Simulation summary

palmierite-type Sr3V2O8 by PET-OMat-S (machine-learned potential) → volume per atom 14.7 Å³ per atom; vs experimental value: volume = 14.10 Å³/atom (diffraction)
WNi4 (I4/m) by PET-OMat-S (machine-learned potential) → volume per atom 11.7 Å³ per atom; vs experimental value: volume = 11.67 Å³/atom (diffraction)
TaNbAs4 (P2/m) by DFT-PBEsol → volume per atom 17.7 Å³ per atom
Sc5Co4Ga (P4/mmm) by DFT-PBEsol → volume per atom 15.3 Å³ per atom
tetragonal Mn2FeRuNi2Ga2 (No. 115) by DFT-r2SCAN → volume per atom 12.2 Å³ per atom
Hf2Si (I4/mcm) by PET-OMat-S (machine-learned potential) → volume per atom 18.7 Å³ per atom
rhombohedral Mg3Ni2In2 (No. 166) by DFT-r2SCAN → volume per atom 17.6 Å³ per atom
Ti5Pt (P2/m) by EAM (force field) → volume per atom 17.3 Å³ per atom
tetragonal HfInN2 (No. 129) by DFT-PBEsol → volume per atom 12.1 Å³ per atom
tetragonal La4CoPd3Ge4N4 (No. 121) by DFT-r2SCAN → volume per atom 17.1 Å³ per atom
rhombohedral MoPd3 (No. 166) by MEAM (force field) → volume per atom 14.9 Å³ per atom
Mg6STe5 (C2/m) by DFT-PBEsol → volume per atom 24.3 Å³ per atom
tetragonal Nb5Cu (No. 123) by PET-OMat-S (machine-learned potential) → volume per atom 17.3 Å³ per atom
monoclinic GaAlPSb (No. 10) by DFT-PBEsol → volume per atom 24.7 Å³ per atom
triclinic Na3Cu3P2Se8 (No. 1) by PET-OMat-S+D3(BJ) (machine-learned potential) → volume per atom 22.7 Å³ per atom
rhombohedral CsPrS2 (No. 166) by DFT-PBEsol → volume per atom 30.0 Å³ per atom
Cs2PbCl2Br2 (I4/mmm) by DFT-r2SCAN → volume per atom 41.4 Å³ per atom
In6Al4P7NAs2 (Pm) by PET-OMAD-S (machine-learned potential) → volume per atom 22.7 Å³ per atom
monoclinic Ca6La3Al2GaN3 (No. 12) by DFT-PBEsol → volume per atom 23.4 Å³ per atom
hexagonal Mo4Co3 (No. 191) by DFT (LDA) → volume per atom 12.7 Å³ per atom
rhombohedral Li2TeI6 (No. 148) by HSE06+D3 → volume per atom 35.8 Å³ per atom
tetragonal ordered InAs0.5Sb0.5 (No. 129) by DFT-r2SCAN → volume per atom 26.9 Å³ per atom
tetragonal ordered TaW0.8Mo0.2 (No. 123) by EAM (force field) → volume per atom 16.8 Å³ per atom
rhombohedral SrIrNiZn (No. 160) by SevenNet-0 (machine-learned potential) → volume per atom 20.3 Å³ per atom
tetragonal Cu2In5GaP4S4 (No. 121) by DFT-r2SCAN → volume per atom 22.7 Å³ per atom
monoclinic Y2Pd3AuZn10 (No. 8) by DFT-PBEsol → volume per atom 16.7 Å³ per atom
monoclinic Cs2PbGeSb2 (No. 8) by DFT-HSE06 → volume per atom 40.0 Å³ per atom
Sn4Te3S (Cmc21) by r2SCAN+rVV10 → volume per atom 30.7 Å³ per atom
tetragonal Rh2Ni2AsP (No. 99) by PET-OMat-S (machine-learned potential) → volume per atom 12.7 Å³ per atom
monoclinic Ca4Ag2BiSbS8 (No. 12) by DFT-r2SCAN → volume per atom 22.7 Å³ per atom
tetragonal Li2AcBS4 (No. 121) by DFT-PBEsol → volume per atom 18.4 Å³ per atom
rhombohedral Pd2CuIn4 (No. 166) by SevenNet-l3i5 (machine-learned potential) → volume per atom 21.4 Å³ per atom